First-principles data

## Ge₂InSbTe₅ (P3̄m1), (0001) biaxial strain, ε = +2.4%
DFT-LDA results
calculated E_gap: 0.0 eV

## NbO₈SbSr₄ (C2/m)
SevenNet-l3i5 (machine-learned potential) results
bulk elastic modulus: 81 GPa

## Hf3Si3N8 (R-3m)
GGA-PBE results
formation enthalpy: -1.0 eV per atom

## HfO₈Ti₂V (Cmmm)
GGA-PBEsol results
mass density: 5.827 g/cm3
avg. NN distance r_NN: 1.947 angstrom
length of lattice vector a: 6.555 angstrom
cell length b: 6.577 angstrom
c-axis lattice parameter: 5.991 angstrom
avg. NN distance at the V site (6 neighbors): 1.932 angstrom

## NbSi₄Ti₂V (Pmmm), (001) biaxial strain, ε = -1.5%
r2SCAN meta-GGA results
near-Fermi-level density of states (DOS, window half-width ≈ 0.2 eV): 0.551 states/eV per atom

## CoCuZr₂ (Pm), uniaxial strain ε = +1.5% along [001]
GGA-PBE results
near-Fermi-level density of states (DOS, window half-width ≈ 0.2 eV): 0.870 states/eV per atom
average Fermi velocity: 2.279 10⁵ m/s

## C1b MnNiSb
r2SCAN meta-GGA results
near-Fermi-level density of states (DOS, window half-width ≈ 0.2 eV): 0.284 states/eV per atom
average Fermi velocity: 7.779 10⁵ m/s
spin polarization near E_F: 56.29 %
maximum local spin moment: 3.946 μB
expt.: ordered moment = 3.79 μB (for Mn, at 15 K, by polarised neutron scattering)

## BaHf₂O₆Sr (P4/mmm), uniaxial strain ε = +1% along [010]
GGA-PBE results
length of lattice vector a: 4.183 angstrom
c-axis lattice parameter: 8.326 angstrom
mass density: 7.726 g/cm3
avg. NN distance r_NN: 2.248 angstrom
shortest Hf nearest-neighbour distance: 2.052 angstrom
distance from hafnium to the furthest atom in its first coordination sphere: 2.111 angstrom